Simulation summary

r2SCAN+rVV10 gives Ca(OH)₂·H₂O in No. 11 a net spin moment of 0.0 Bohr magnetons per atom.
r2SCAN+rVV10 gives Ba2 Ca2 P2 Te1 in No. 166 a mass density of 3.80 g cm⁻³, an energy relative to competing phases of 7 meV atom⁻¹ and a cohesive energy Ec of 4.21 eV atom⁻¹.
a learned potential, on a structure that the potential relaxed and DFT didn't gives C4 N4 Tl1 Y1 in No. 125 a volume after relaxation with a machine-learning interatomic potential instead of DFT of 16.32 Å^3/atom, an energy of formation ΔEf from a machine-learned interatomic potential at the geometry optimized with that potential rather than DFT of 0.067 eV atom⁻¹ and a ML-potential decomposition energy (negative if stable, structure relaxed by the potential and not by DFT) of 535 meV atom⁻¹.
r2SCAN predicts that Mo9H in I-4m2 has a bulk modulus B0 of 269 GPa.
r2SCAN gives Cs2NaFe3As4 in Ibam a mass density of 4.33 g cm⁻³ and a cohesive energy Ec of 2.90 eV atom⁻¹.
HSE06+D3 gives rubidium technetium fluoride (RbTcF₅) in No. 123 a maximum atomic magnetic moment μ_max of 1.69 Bohr magnetons, a magnetic polarization J of 0.00 T and an energetic preference for ferromagnetism over the lowest-lying alternative ordering of -37 meV per magnetic atom.
Measurements on Cu3FeS8 (fukuchilite, Pa-3) find a density of 4.86 g/cm³ (natural mineral, intergrown with pyrite and covellite). PBE predicts that copper iron sulfide (Cu₃FeS₈) in No. 10 has a mass density of 4.35 g cm⁻³, an energy relative to competing phases of 48 meV atom⁻¹, a cohesive energy Ec of 3.52 eV atom⁻¹ and a density of states at the Fermi level of 0.42 per eV per atom.
r2SCAN predicts that GdYF6 in P21/m has a computed Eg^dir of 6.44 eV.
PBE gives Ta₄Re₅ intermetallic in No. 139 a net spin moment of 0.0 Bohr magnetons per atom.
r2SCAN gives cerium rhenium iron boride (CeReFeB₆) in No. 44 a mass density of 8.67 g cm⁻³, an energy relative to competing phases of 52 meV atom⁻¹, a cohesive energy Ec of 6.41 eV atom⁻¹ and a density of states at the Fermi level of 0.50 per eV per atom.
r2SCAN+rVV10 predicts that Ac4S3F2 in R-3m has a mass density of 7.75 g cm⁻³, a cohesive energy Ec of 5.74 eV atom⁻¹ and a density of states at the Fermi level of 0.439 per eV per atom.
constrained RPA (on PBEsol's bands without spin) predicts that copper dinitrate in No. 15 has a Hubbard parameter U of the frontier d bands in the constrained random-phase approximation of 3.8 eV, a U/W for the frontier d manifold in the constrained random-phase approximation of 2.97 and an interionic electron-transfer cost normalised to the hopping-induced spread of the orbitals of 3.13.
r2SCAN predicts that CePdBi intermetallic in No. 216 has an E_form of -1.0 eV atom⁻¹.
r2SCAN gives sodium titanium tungsten oxide (Na₂TiWO₄) in No. 51 a mass density of 6.94 g cm⁻³, an energy relative to competing phases of 117 meV atom⁻¹ and a cohesive energy Ec of 5.60 eV atom⁻¹.
r2SCAN predicts that PaFe intermetallic in No. 63 has a bulk modulus B0 of 145 GPa.
r2SCAN gives F2 Mn1 Si1 Sr2 in No. 194 a maximum atomic magnetic moment μ_max of 3.93 Bohr magnetons, a magnetic polarization J of 0.00 T and an energetic preference for ferromagnetism over the lowest-lying alternative ordering of -97 meV per magnetic atom.
r2SCAN gives As1 F6 Li3 in No. 12 a mass density of 3.04 g cm⁻³, an energy relative to competing phases of 43 meV atom⁻¹ and a cohesive energy Ec of 4.06 eV atom⁻¹.
r2SCAN predicts that Fe2Co4NiCu in I4/mmm has a volume of 11 Å^3/atom.
r2SCAN+rVV10 gives OsBi4I2 in I4/m a volume of 35 Å^3/atom.
r2SCAN gives Th₃Bi₄ intermetallic in No. 220 a mass density of 11.28 g cm⁻³, an energy relative to competing phases of -90 meV atom⁻¹ and a cohesive energy Ec of 4.65 eV atom⁻¹.
r2SCAN+U gives magnesium nickel fluoride (MgNi₂F₉) in No. 1 a computed Eg^dir of 0.64 eV.
r2SCAN+rVV10 predicts that KBi2Cl7 in P1 has a net spin moment of 0.0 Bohr magnetons per atom.
r2SCAN predicts that Mn2VO4 in P-1 has a mass density of 4.88 g cm⁻³ and a cohesive energy Ec of 5.49 eV atom⁻¹.
In experiments on HfPdSn (F-43m), the volume is 20.83 Å³/atom (diffraction). PBEsol gives half-Heusler HfPdSn in F-43m a volume of 21 Å^3/atom.
the learned potential PET-OMATPES, at its own relaxed structure and not DFT's predicts that Zr5V2H13 in I-4m2 has a volume from machine-learning force field relaxation without DFT refinement of 8.61 Å^3/atom, a formation energy (MLIP relaxation, no DFT) of -0.508 eV atom⁻¹ and an E_hull (ML potential only, no DFT relaxation) of 21 meV atom⁻¹.
r2SCAN predicts that tantalum rhenium nickel carbide (Ta₃Re₂Ni₂C₃) in No. 139 has a volume of 12 Å^3/atom.
HSEsol predicts that Cs2CuSbBr6 in P3m1 has a net spin moment of 0.0 Bohr magnetons per atom.
r2SCAN gives Li4Pd2PbGe in I-42d an E_form of -0.5 eV atom⁻¹.
r2SCAN gives ThMnCoGe2 in I4/mmm (remark: the magnetic order is undecided) a maximum atomic magnetic moment μ_max of 3.89 Bohr magnetons, a magnetic polarization J of 0.49 T, a magnitude of the spin polarisation P at the Fermi energy of 22 % and an energetic preference for ferromagnetism over the lowest-lying alternative ordering of 3 meV per magnetic atom.
r2SCAN+U fit to orders predicts that rubidium manganese iron fluoride (RbMnFeF₆) in No. 216 (transition: Curie) has a θCW (fit to energies of magnetic configurations) of -528 K and a magnon bandwidth W from a fit to the energies of magnetic configurations of 46 meV.
r2SCAN+U gives thallium nickel manganese chloride (Tl₂NiMnCl₆) in No. 123 an E_form of -1.3 eV atom⁻¹.
r2SCAN+rVV10 predicts that ZnAl2S4 in Pc has an E_form of -1.2 eV atom⁻¹.